Experimentally, unstrained TiOCl (Pmmn) has a volume of 17.14 Å³/atom (diffraction). Within rev-vdW-DF2, TiOCl (space group Pmmn) (-0.75% uniaxial strain along [010]) is found to have a cell volume per atom of 16.1 Å^3/atom.
PdGaBr6 (palladium gallium bromide) (space group P-1, triclinic) was studied in WC, where its electronic DOS in a window of about ±0.2 eV centered on the Fermi energy equals 0.622 states/eV per atom.
Within HSE06 hybrid DFT, CdBH5 (space group C2/c, monoclinic) (-1.5% equibiaxial strain in (001), other strain components zero) is found to have an electron effective mass of 0.60 mₑ.
NbWMn4 intermetallic (space group P-3m1, trigonal) (biaxial ε∥ = +1%, (0001) plane) was studied in DFT (PBEsol), where its E_strained − E_unstrained equals 3.671 meV atom⁻¹ and its mean in-plane stress σ∥ (positive = tensile) equals 4.728 GPa.
Mn2Al (space group I4/mmm) (-0.5% biaxial strain in the (110) plane) was studied in r2SCAN meta-GGA, where its electronic DOS in a window of about ±0.2 eV centered on the Fermi energy equals 0.917 states/eV per atom, its mean Fermi velocity ⟨vF⟩ equals 2.280 10⁵ m/s, its E_strained − E_unstrained equals 0.804 meV atom⁻¹ and its mean in-plane stress σ∥ (positive = tensile) equals -2.373 GPa.
Within PET-OMat-S (machine-learned potential), Mn5Pt4Au intermetallic (space group P4/mmm, tetragonal) (remark: not the ground state) is found to have a bulk modulus B of 138 GPa.
Hf2SnSSe5 (space group P3m1) was studied in HSE06+D3, where its calculated min. direct gap equals 1.824 eV and its hole conductivity effective mass (directional harmonic mean) equals 0.291 mₑ.
Within DFT (PBEsol), YBaSe2H (space group P4/mmm, tetragonal) is found to have a Debye temperature derived from elastic moduli of 277.7 K.
HfZr2S2Se4 (space group P3m1, trigonal) (biaxial ε∥ = -1.5%, (0001) plane) was studied in vdW-DF-cx (remark: doubtful: the gap is so narrow that the bands may be crossed or inverted), where its calculated min. direct gap equals 0.907 eV.
RhCoHgAl intermetallic (space group F-43m, cubic) (lattice fixed to that of RhCoZnAl) was studied in DFT (PBEsol), where its average distance from each atom to its closest neighbor equals 2.518 angstrom and its average Hg-site bond length (8 nearest neighbors) equals 2.518 angstrom.
La2Sb2O4I3Br (space group I4mm, tetragonal) was studied in HSE06+D3, where its calculated min. direct gap equals 2.633 eV.
Within PET-OMat-S (machine-learned potential), chalcopyrite CdGeAs2 (space group I-42d) (-1.2% biaxial strain in the (100) plane) is found to have an E_strained − E_unstrained of 1.729 meV atom⁻¹ and a mean in-plane stress σ∥ (positive = tensile) of -0.894 GPa.
SrCuS2 (strontium copper sulfide) (space group Cmcm, orthorhombic) was studied in N12, where its electronic DOS in a window of about ±0.2 eV centered on the Fermi energy equals 0.153 states/eV per atom.
Sn3S2Te4 (space group P3m1, trigonal) was studied in r2SCAN+rVV10, where its ΔEf equals -0.21 eV per atom.
Within LAK, SrMg3SnN4 (strontium magnesium tin nitride) (space group Cm, monoclinic) is found to have a calculated band-gap energy of 1.66 eV.
Experimentally, unstrained Fe2O3 (γ) has a saturation moment per atom of 0.48 μB (0 K). CaIrO3-type Fe2O3 (biaxial ε∥ = -1.2%, (010) plane) was studied in r2SCAN meta-GGA, where its total magnetic moment per atom equals 1.97 μB per atom.
MgCdHg2Se4 (space group I-42m) (+1% biaxial strain in the (110) plane) was studied in SevenNet-0 (machine-learned potential), where its cell volume per atom equals 30.0 Å^3/atom.
C4H12CdI2N4O4 (space group Fdd2, orthorhombic) was studied in rVV10, where its calculated band-gap energy equals 3.40 eV.
HfGa12 intermetallic (space group Fm-3m, cubic) was studied in r2SCAN meta-GGA, where its ΔEf equals 0.34 eV per atom.
Within HSE06 hybrid DFT, MgAl2O4 spinel (space group Fd-3m) (-1.5% biaxial strain in the (110) plane) is found to have a calculated band-gap energy of 7.31 eV.
Ba3CaIr2O8 (barium calcium iridium oxide) (space group P-3m1, trigonal) was studied in r2SCAN meta-GGA, where its crystallographic density Dx equals 6.879 g cm⁻³, its average distance from each atom to its closest neighbor equals 2.114 angstrom, its a-axis length equals 5.814 angstrom, its length of lattice vector c equals 7.953 angstrom and its average Ir-site bond length (4 nearest neighbors) equals 1.921 angstrom.
LiSc2BiO6 (lithium scandium bismuth oxide) (space group R3, rhombohedral) (biaxial ε∥ = -2.25%, (0001) plane) was studied in r2SCAN meta-GGA, where its cell volume per atom equals 11.6 Å^3/atom.
Sr2Nb2O7 (strontium niobium oxide) (space group C2/m, monoclinic) was studied in DFT (PBEsol) (remark: doubtful), where its hole conductivity effective mass (directional harmonic mean) equals 1.762 mₑ.
Within DFT (PBEsol), Zn4Hg4SeSTe6 (space group P1, triclinic) (biaxial ε∥ = +3.6%, (001) plane) is found to have a cell volume per atom of 30.4 Å^3/atom.